{"formula": "CoNiSi2", "sg": "P21", "case": "(100) surface, 8.8 Å film", "xc": "PBEsol", "mean NN distance [Å]": 2.248, "slab thickness d between the centres of the outermost atoms [Å]": 7.832, "closest atom–atom distance [Å]": 2.192}
{"formula": "GaIn2P2As(010) slab", "sg": "#44", "case": "thickness t = 6.1 Å", "xc": "PBE", "remark": "doubtful: it includes the strain energy of another functional's geometry", "specific surface energy [J m⁻²]": 0.66}
{"formula": "NbCrSeS3", "case": "two-dimensional structure", "xc": "HSEsol", "max. atomic spin moment m_s [μ_B]": 2.905}
{"formula": "rock-salt SnP", "sg": "Fm-3m", "case": "(001) surface, 16.8 Å film", "xc": "PBE", "mean NN distance [Å]": 2.739, "slab thickness d between the centres of the outermost atoms [Å]": 14.09, "closest atom–atom distance [Å]": 2.685}
{"formula": "NiTiSi4(11-20) slab", "sg": "#166", "case": "thickness t = 5.5 Å", "xc": "PBE", "E_vac − E_F [eV]": 4.66}
{"formula": "ordered CsBr0.5Cl0.5", "sg": "#225", "xc": "PBE+D3(BJ)", "E_f [eV atom⁻¹]": -2.05}
{"formula": "Ga2MgP2", "sg": "#194", "case": "yttrium-on-magnesium substitution, 25% Y substitution", "xc": "PBEsol", "DOS within ~0.4 eV of E_F [states/eV per atom]": 0.155}
{"formula": "ordered PtGe0.5Si0.5(100) slab", "sg": "#51", "case": "thickness t = 7.3 Å", "xc": "LDA", "E_vac − E_F [eV]": 5.22}
{"formula": "TiSi", "sg": "Cmmm", "case": "(100) surface, 5.5 Å film", "xc": "LDA", "remark": "doubtful: it includes the strain energy of another functional's geometry", "specific surface energy [J m⁻²]": 2.02}
{"formula": "Zr2CN", "sg": "#164", "case": "neutral carbon-site vacancy (site 1 of 2), 36-atom supercell", "xc": "LDA", "DOS within ~0.4 eV of E_F [states/eV per atom]": 0.273}
{"formula": "TiTaSi4", "sg": "C2", "case": "Al substituting for Si (site 1 of 4), 1 in 20", "xc": "PW91", "DOS within ~0.4 eV of E_F [states/eV per atom]": 0.365}
{"formula": "MoSeTe", "sg": "P-6m2", "case": "neutral H interstitial, 24-atom cell, from the pure elements", "xc": "PET-MAD-S 1.6 (machine-learned potential)", "remark": "doubtful: it includes the strain energy of another functional's geometry", "E_f [eV]": 0.55}
{"formula": "WSeS", "sg": "C2/m", "case": "sheet, 1 layer", "xc": "r2SCAN+D3(BJ)-ATM", "electron affinity χ [eV]": 3.75}
{"formula": "GeSiO4", "sg": "C2", "case": "neutral Si vacancy, 36-atom cell, from the pure elements", "xc": "r2SCAN+D3(BJ)", "remark": "doubtful: it includes the strain energy of another functional's geometry", "E_f [eV]": 15.30}
{"formula": "Al6SbAs5(10-10) slab", "sg": "#157", "case": "thickness t = 6.1 Å", "xc": "PET-OMat-S+D3(BJ) (machine-learned potential)", "specific surface energy [J m⁻²]": 0.87}
{"formula": "4H-gold", "sg": "#194", "xc": "EAM (force field)", "V/N [Å^3/atom]": 17.0, "observed": "Au (Fm-3m): volume 16.88 Å³/atom (293 K, diffraction)"}
{"formula": "monoclinic ZrO2", "sg": "P21/c", "case": "(001) surface, 10.6 Å film", "xc": "SevenNet-0 (machine-learned potential)", "remark": "doubtful: the cells may differ in a second way, such as a distortion that only some of them made, so their differences needn't come from the stated change", "specific surface energy [J m⁻²]": 1.25, "observed": "ZrO2 (monoclinic, P21/c): mean surface energy 2.9 J/m² (surface enthalpy, hydrated surface, averaged over facets, calorimetry on nanoparticles)"}
{"formula": "rutile stannic oxide(100) slab", "case": "thickness t = 4.8 Å", "xc": "PET-OMAD-S (machine-learned potential)", "specific surface energy [J m⁻²]": 1.28}
{"formula": "SnFeMn2(100) slab", "sg": "#40", "case": "thickness t = 4.3 Å", "xc": "PBE", "mean NN distance [Å]": 2.563, "slab thickness d between the centres of the outermost atoms [Å]": 2.979, "closest atom–atom distance [Å]": 2.346}
{"formula": "AlGaPSb(11-20) slab", "sg": "#160", "case": "thickness t = 4.2 Å", "xc": "LDA", "theoretical band gap E_g [eV]": 1.67}
{"formula": "SnP2S6", "sg": "#146", "case": "two-dimensional structure, 1-layer slab", "xc": "PET-OMat-S+D3(BJ) (machine-learned potential)", "E_f [eV atom⁻¹]": -0.35}
{"formula": "NiPdSi2", "sg": "#25", "xc": "r2SCAN", "V/N [Å^3/atom]": 12.8}
{"formula": "Ba2K5Sb3(100) slab", "sg": "#139", "case": "thickness t = 11.6 Å", "xc": "r2SCAN+D3(BJ)-ATM", "remark": "doubtful: it includes the strain energy of another functional's geometry", "specific surface energy [J m⁻²]": 0.39}
{"formula": "SnGe2Te3(010) slab", "sg": "#8", "case": "thickness t = 6.5 Å", "xc": "PBE", "specific surface energy [J m⁻²]": 0.29}